Simulation summary

Formula; Symmetry; Case; Theory; Result; expt.
monoclinic zirconia; P2_1/c; at 6 GPa; DFT (PBEsol); "GH 97.12 GPa; Young's modulus E in the Hill approximation 245.3 GPa; νH 0.263; longitudinal wave speed cL in a polycrystal 7.033 km/s; transverse elastic wave velocity in the polycrystal 3.991 km/s"; "ZrO2 (baddeleyite, P21/c) at ambient pressure: shear modulus = 97 GPa; ZrO2 (monoclinic, P21/c) at ambient pressure: Young's modulus = 240 GPa (ceramic), Poisson's ratio = 0.3 (ceramic); ZrO2 (phase not stated) at ambient pressure: longitudinal speed of sound = 7020 m/s, or 7.02 km/s (ceramic, sample density 5.70 g/cm3), transverse speed of sound = 3660 m/s (ceramic, sample density 5.70 g/cm3)"
MgCdTe2; P3m1; -; PET-OMAD-S (machine-learned potential); "GH 12.01 GPa; Young's modulus E in the Hill approximation 32.54 GPa; elastic stiffness c11 54.52 GPa; elastic stiffness c12 31.73 GPa; elastic stiffness c13 25.44 GPa; elastic stiffness c33 61.61 GPa"; -
zinc-blende InSb; F-43m; -; PET-OMAD-S (machine-learned potential); "GH 23.44 GPa; Young's modulus E in the Hill approximation 60.59 GPa; elastic stiffness c11 69.50 GPa; elastic stiffness c12 38.18 GPa; elastic stiffness c44 30.72 GPa; νH 0.292"; shear modulus = 23 GPa (isotropic average), Young's modulus = 61.9 GPa (zincblende, isotropic polycrystal average), C11 = 67.2 GPa (zincblende, 298 K), C12 = 36.5 GPa (cubic), C44 = 30.71 GPa (single crystal, 300 K), Poisson's ratio = 0.27 (sphalerite)
wurtzite ZnTe; P63mc; -; DFT (PBEsol); "GH 23.71 GPa; Young's modulus E in the Hill approximation 61.46 GPa; E − EZB 6.34 meV atom⁻¹; νH 0.296; longitudinal wave speed cL in a polycrystal 3.778 km/s"; ZnTe (F-43m): shear modulus = 23.5 GPa, Young's modulus = 60 GPa (polycrystal, 298 K), Poisson's ratio = 0.3, longitudinal speed of sound = 3.8 km/s (298 K)
pyrite-type ruthenium disulfide; -; -; DFT (PBEsol); "GH 132.3 GPa; Young's modulus E in the Hill approximation 324.4 GPa; elastic stiffness c11 448.1 GPa; elastic stiffness c12 71.71 GPa; elastic stiffness c44 104.2 GPa"; -
AlBP2; R3m; -; DFT (PBEsol); "GH 72.20 GPa; Young's modulus E in the Hill approximation 177.2 GPa; elastic stiffness c11 198.2 GPa; elastic stiffness c12 48.22 GPa; elastic stiffness c13 52.89 GPa"; -
Ta2PtAl5; P4/mmm; -; PET-OMAD-S (machine-learned potential); "GH 70.56 GPa; Young's modulus E in the Hill approximation 182.1 GPa; elastic stiffness c11 227.8 GPa; elastic stiffness c12 154.9 GPa; elastic stiffness c13 80.49 GPa; elastic stiffness c33 226.6 GPa"; -
copper scandium oxide; R-3m; on the lattice of CuGaO2; BLYP; "GH 42.72 GPa; Young's modulus E in the Hill approximation 119.3 GPa; elastic stiffness c11 269.7 GPa; elastic stiffness c12 113.4 GPa; elastic stiffness c13 136.7 GPa"; -
Mg2Si; Fm-3m; +1.6% uniaxial strain along [111]; DFT (PBEsol); "GH 43.24 GPa; Young's modulus E in the Hill approximation 102.2 GPa; strain energy per atom 1.735 meV atom⁻¹; σ_uniaxial (tensile > 0) 1.649 GPa; νH 0.182; longitudinal wave speed cL in a polycrystal 7.470 km/s"; "unstrained Mg2Si (Fm-3m): shear modulus = 47.6 GPa (Voigt average from measured stiffnesses), Poisson's ratio = 0.18; unstrained Mg2Si (antifluorite, Fm-3m): Young's modulus = 120 GPa"
PbSnSe2; R-3m; -; DFT (PBEsol); "GH 31.58 GPa; Young's modulus E in the Hill approximation 79.45 GPa; elastic stiffness c11 94.74 GPa; elastic stiffness c12 26.45 GPa; elastic stiffness c13 42.59 GPa; elastic stiffness c33 79.71 GPa"; -
GaAlBAs3; P3m1; -; PET-OMat-S (machine-learned potential); "GH 45.58 GPa; Young's modulus E in the Hill approximation 113.8 GPa; elastic stiffness c11 132.8 GPa; elastic stiffness c12 42.14 GPa; elastic stiffness c13 39.42 GPa; elastic stiffness c33 175.2 GPa"; -
α-germanium telluride; R3m; -; PET-OMAD-S (machine-learned potential); "GH 27.52 GPa; Young's modulus E in the Hill approximation 67.18 GPa; elastic stiffness c11 88.26 GPa; elastic stiffness c12 20.10 GPa; elastic stiffness c13 27.52 GPa; elastic stiffness c33 46.53 GPa"; shear modulus = 23.4 GPa (ultrasonic pulse-echo time of flight), Young's modulus = 58.5 GPa (rhombohedral, ceramic, 300 K, derived from ultrasonic sound velocities)
vacancy-ordered double perovskite cesium tin(IV) iodide; -; -; optB88-vdW; "GH 6.15 GPa; Young's modulus E in the Hill approximation 16.04 GPa; elastic stiffness c11 18.01 GPa; elastic stiffness c12 11.34 GPa; elastic stiffness c44 9.27 GPa; νH 0.303"; -
rocksalt lead telluride; -; -; DFT (LDA); "GH 31.23 GPa; Young's modulus E in the Hill approximation 77.24 GPa; elastic stiffness c11 138.7 GPa; elastic stiffness c12 3.95 GPa; elastic stiffness c44 17.58 GPa"; shear modulus = 21.1 GPa (300 K, ultrasonic pulse-echo), Young's modulus = 56 GPa (cubic, polycrystal, 293 K), C11 = 105.3 GPa (altaite, 298 K), C12 = 7.7 GPa (single crystal, 298 K, adiabatic), C44 = 13.2 GPa (300 K)
hexagonal titanium diboride; -; at 7.5 GPa; PET-OMAD-S (machine-learned potential); "GH 267.9 GPa; Young's modulus E in the Hill approximation 604.7 GPa; elastic stiffness c11 699.1 GPa; elastic stiffness c12 90.43 GPa; elastic stiffness c13 104.2 GPa; elastic stiffness c33 478.7 GPa"; TiB2 (P6/mmm) at ambient pressure: shear modulus = 255 GPa (polycrystal, 293 K, evaluated trend of published measurements), Young's modulus = 540 GPa (ceramic, hot pressed), C11 = 654.5 GPa (single crystal, 300 K, rectangular parallelepiped resonance), C12 = 48.98 GPa (single crystal, 300 K), C13 = 95.25 GPa (single crystal, 300 K), C33 = 458.1 GPa (single crystal, 300 K)
AlB2-type niobium diboride; P6/mmm; -; PET-OMAD-S (machine-learned potential); "GH 184.2 GPa; Young's modulus E in the Hill approximation 444.5 GPa; elastic stiffness c11 523.3 GPa; elastic stiffness c12 99.27 GPa; elastic stiffness c13 175.3 GPa; elastic stiffness c33 344.8 GPa"; Young's modulus = 637 GPa (ε, AlB2 type)
rocksalt strontium telluride; Fm-3m; -; DFT (PBE); "GH 20.23 GPa; Young's modulus E in the Hill approximation 50.24 GPa; elastic stiffness c11 75.17 GPa; elastic stiffness c12 11.00 GPa; elastic stiffness c44 14.73 GPa"; -
TiNbMoC2; R3m; -; PET-OMat-S (machine-learned potential); "GH 113.8 GPa; Young's modulus E in the Hill approximation 292.1 GPa; elastic stiffness c11 424.1 GPa; elastic stiffness c12 113.3 GPa; elastic stiffness c13 142.5 GPa; elastic stiffness c33 381.5 GPa"; -
Mg3PbSe4; Pm-3m; -; PET-OMat-S (machine-learned potential); "GH 34.48 GPa; Young's modulus E in the Hill approximation 86.17 GPa; maximum zone-centre vibrational frequency of the computational cell 160.3 cm^-1; E_mix (ref. PbSe and MgSe, both Fm-3m) 112.0 meV atom⁻¹; νH 0.249; longitudinal wave speed cL in a polycrystal 4.454 km/s"; -
InGa3As4; P-4m2; -; DFT (PBEsol); "GH 36.81 GPa; Young's modulus E in the Hill approximation 92.74 GPa; elastic stiffness c11 119.5 GPa; elastic stiffness c12 26.23 GPa; elastic stiffness c13 47.13 GPa; elastic stiffness c33 99.01 GPa"; -
zinc-blende ZnS; F-43m; -; DFT (LDA); "GH 36.99 GPa; Young's modulus E in the Hill approximation 97.28 GPa; elastic stiffness c11 117.4 GPa; elastic stiffness c12 72.68 GPa; elastic stiffness c44 51.83 GPa"; shear modulus = 31.8 GPa (β, polycrystal), Young's modulus = 74.5 GPa (Cleartran grade), C11 = 104.6 GPa (zincblende, 300 K), C12 = 62.7 GPa (zinc blende), C44 = 46 GPa (cubic)
B19 WIr; Pmma; -; PET-OMAD-S (machine-learned potential); "GH 165.2 GPa; Young's modulus E in the Hill approximation 425.3 GPa; νH 0.287; longitudinal wave speed cL in a polycrystal 5.110 km/s; transverse elastic wave velocity in the polycrystal 2.791 km/s; Debye temperature from elastic constants 378.1 K"; -
AlBNAs; R3m; -; PET-OMat-S (machine-learned potential); "GH 96.79 GPa; Young's modulus E in the Hill approximation 236.8 GPa; elastic stiffness c11 311.5 GPa; elastic stiffness c12 64.84 GPa; elastic stiffness c13 52.95 GPa; elastic stiffness c33 318.4 GPa"; -
CsK2P; Fm-3m; -; PET-MAD-S 1.6+D3(BJ) (machine-learned potential); "GH 8.54 GPa; Young's modulus E in the Hill approximation 22.49 GPa; elastic stiffness c11 28.92 GPa; elastic stiffness c12 16.21 GPa; elastic stiffness c44 10.41 GPa; νH 0.317"; -